Calculated properties

compound; space group; system; experiment; theory; remark; result
In2AlN2Sb; P3m1, #156; -; -; MACE-MPA-0 (machine-learned potential); -; mean atomic volume 20.9 Å³ per atom
HgZnSe2; P63mc; -; -; Stillinger-Weber (force field); -; "elastic stiffness c44 17.42 GPa; Hill-averaged Poisson ratio 0.331; aggregate compressional wave velocity VP 3.574 km s⁻¹; S-wave velocity of the polycrystalline material 1.798 km s⁻¹; Debye temperature from elastic constants 204.5 K"
CaLaAuCu; Amm2, #38; cell parameters taken from CaLaPdCu; -; DFT (PBEsol); without LO-TO splitting; highest optical phonon frequency at Γ 190 cm⁻¹
In2Al3Sb5; R-3m, #166; -; -; MACE-MPA-0 (machine-learned potential); -; "elastic stiffness c44 31.56 GPa; Hill-averaged Poisson ratio 0.312; aggregate compressional wave velocity VP 3.521 km s⁻¹; S-wave velocity of the polycrystalline material 1.841 km s⁻¹; Debye temperature from elastic constants 207.4 K"
Lu4Ir2AgAuC2; I4/mmm, #139; -; -; DFT (PBEsol); -; theoretical VBM–CBM gap 0.00 eV
ilmenite-type ZnTiO3; -; -; -; PET-OMat-S (machine-learned potential); -; mean atomic volume 10.7 Å³ per atom
Cu2TeF6; R-3; -; -; DFT-LDA; -; mean atomic volume 11.4 Å³ per atom
ZrNiCuAl; P-6m2, #187; -; -; EAM (force field); -; Debye temperature from elastic constants 264.9 K
AgCoZnGa; F-43m, #216; cell parameters taken from IrCoZnGa; -; DFT (PBEsol); -; magnetization M 0.11 μB/atom
Mo2CuAl; I4/mmm, #139; -; -; MS-B86bl; -; theoretical VBM–CBM gap 0.00 eV
1T-SnSe2; -; +1.5% biaxial strain parallel to (0001); SnSe2 (P-3m1): band gap = 1.0 eV (n-type); TASK; -; theoretical VBM–CBM gap 1.21 eV
4H-Ge; -; uniaxial strain ∥ [11-20]: -2.4%; -; GW (G₀W₀@HSE06); -; theoretical smallest valence-to-conduction band gap at the same k-point 0.806 eV
CuInSSe; Cc; -; CuInSSe (alloy, I-42d): band gap = 1.2 eV; HSE06 hybrid DFT; -; theoretical VBM–CBM gap 1.07 eV
rhombohedral Sb; -; +0.5% biaxial strain parallel to (11-20); unstrained Sb (amorphous): band gap = 0.1 eV; r2SCAN meta-GGA; -; theoretical VBM–CBM gap 0.00 eV
NbZr2; P6/mmm; -; -; HSE06 hybrid DFT; -; theoretical VBM–CBM gap 0.00 eV
SrCdIn; C2/m, #12; -; -; r2SCAN meta-GGA; -; mean atomic volume 29.3 Å³ per atom